DFT results

Crystal, Symmetry, System, Method, Remark, Result, experimental value
Cd3HgZn4Se8, R3m, -, LDA, -, direction-averaged hole mass m_h (harmonic mean) 0.134 m₀; CdZnSe2–HgZnSe2 mixing energy (R3m endmembers as reference) -1.438 meV/atom, -
Ge2SSe, P21/m, "sheet, 3 layers", GLLB-SC, -, CBM effective mass 0.34 m₀, -
InAlGa2O6, R3, -, MACE-MPA-0 (machine-learned potential), -, incompressibility 184 GPa, -
WRuO4, -, "slab model of the (010) surface, film thickness ca. 14 Å, Miller indices {110} in the underlying tetragonal lattice, Se substitution at the outermost O positions", PBE, -, mean density of states in a window of roughly ±0.2 eV centred on E_F 0.444 states/eV per atom, -
ordered Hf0.25Zr0.5Ti0.25O2, "I-4, #82", "neutral Hf vacancy (V_Hf), 48-atom supercell", RPBE, -, total spin moment m_s of the cell 4 μB; largest local magnetic moment (spin contribution) 0.746 μB, -
AlCu, R-3m, "neutral Al vacancy, 32-atom cell, Al-rich", PBE+D3(BJ), doubtful: it includes the strain energy of another functional's geometry, formation enthalpy 1.45 eV, -
Ni4InSb, P-6m2, -, PBE, -, incompressibility 144 GPa, -
GeSb2Te4, R-3m, "neutral Ge-on-Sb antisite, 28-atom cell, from the pure elements", rSCAN, doubtful: it includes the strain energy of another functional's geometry, formation enthalpy -0.02 eV, -
TaTi5C4Si2, "P3m1, #156", "Ga incorporated on the Si sublattice (Ga_Si) (12-fold site), 25% Ga substitution", r2SCAN, -, mean density of states in a window of roughly ±0.4 eV centred on E_F 0.299 states/eV per atom, -
Cr2AlB2, Cmmm, "Cd substituting for Al, under +1% of biaxial strain in the (100) plane (on the ordered crystal's own axes), 1 in 5", PBEsol, -, substitutional energy 2.33 eV, -
Mg5ZnS6, "C2/m, #12", "neutral Mg vacancy (V_Mg) (site 2 of 3), 24-atom supercell", LDA, -, calculated widest DOS gap near the Fermi level E_F 1.629 eV; calculated energy gap between occupied and unoccupied states 0.000 eV, -
HgMnO3, "Pm-3m, #221", "neutral Mn vacancy (V_Mn), 40-atom supercell", PBE+U, -, total spin moment m_s of the cell 16.98 μB; largest local magnetic moment (spin contribution) 2.961 μB, -
1T-PtSSe, -, "free-standing 2D crystal, 2 monolayers", PBE+D3(BJ), doubtful, electron affinity (EA) 4.24 eV, -
rutile TiO2, "P4_2/mnm, #136", "F incorporated on the O sublattice (F_O), sublattice concentration 1/16", PBEsol, doubtful, total spin moment m_s of the cell 0.270 μB; largest local magnetic moment (spin contribution) 0.034 μB, -
ordered Ga0.5Al0.5Te, -, "neutral Al-on-Ga antisite (Al_Ga) in a sheet, -0.8% in-plane biaxial strain, 36-atom supercell", PBEsol, doubtful, ionization potential (IP) 5.47 eV, -
Ru2CoPtAl4, P4/mmm, "(110) surface, 4.2 Å film", PBEsol, -, surface energy per unit area 2.34 J m-2, -
AgBiO2, "R-3m, #166", -, r2SCAN, -, volume per atom 18.4 Å^3/atom, -
HgS, -, "slab model of the (110) surface, approximately 10 Å thick, with Se on the outermost S sites", LDA, -, electron affinity (EA) 5.06 eV, -
skippenite (Bi2Se2Te), -, -, LDA (VWN), -, calculated energy gap 0.43 eV, "Bi2Se2Te (alloy, R-3m): band gap = 0.25 eV (ARPES at 10-80 K)"
GeSi4C, P3m1, "neutral O interstitial, 24-atom cell, from the pure elements", PBEsol, -, formation enthalpy -3.01 eV, -
D03 Fe3Co, -, "(110) slab, 6.0 Å thick layer", PBE, -, largest local magnetic moment (spin contribution) 2.738 μB, -
fcc La, -, -, r2SCAN, -, volume per atom 36.7 Å^3/atom, volume = 37.30 Å³/atom (diffraction)
Co2Cu, "P2/m, #10", "(001) slab, 6.1 Å thick layer", MACE-MPA-0 (machine-learned potential), -, surface energy per unit area 1.57 J m-2, -
LiFeAs, P4/nmm, "(100) surface, 3.8 Å film", vdW-DF-C09, -, workfunction 4.10 eV, -
MoSTe, "R3m, #160", "free-standing 2D crystal, number of layers: 1", PBE+D3(BJ), doubtful, ionization potential (IP) 4.43 eV, -
MgZnCdO3, "Cm, #8", -, SevenNet-l3i5 (machine-learned potential), -, E_form -1.68 eV per atom, -
Sc3InN, "P4/mmm, #123", at a (001) biaxial strain of -0.5%, PBE, -, a 4.448 Å; c 4.487 Å, -
Li5Al4, "P-3m1, #164", "(10-10) slab, 3.8 Å thick layer", PBEsol, -, workfunction 2.47 eV, -
rock-salt BaS, Fm-3m, "(110) surface, 4.4 Å film", PBE0@PBE, -, calculated minimum vertical band gap 4.027 eV, "bulk BaS (NaCl type, Fm-3m): smallest direct gap = 3.94 eV (single crystal, 2 K, direct gap at X point)"
YSc2N3, "P-3m1, #164", -, PBEsol, doubtful: it includes the strain energy of another functional's geometry, E_form -2.00 eV per atom, -
ordered Ga0.5Al0.5BN2, "P3m1, #156", -, PBEsol, -, a 2.862 Å; c 9.461 Å; calculated density 4.315 g cm⁻³; average nearest-neighbour interatomic distance 1.646 Å; minimum interatomic distance 1.508 Å, -
HfTa2Si6, C222, -, SevenNet-0 (machine-learned potential), -, Hill shear modulus 61.40 GPa; VRH Young's modulus 163.0 GPa; Poisson's ratio from the Hill-averaged bulk and shear moduli 0.327; longitudinal wave speed c_L in a polycrystal 5.254 km s⁻¹; v_t (polycrystal) 2.662 km s⁻¹; θ_D^el 359.5 K, -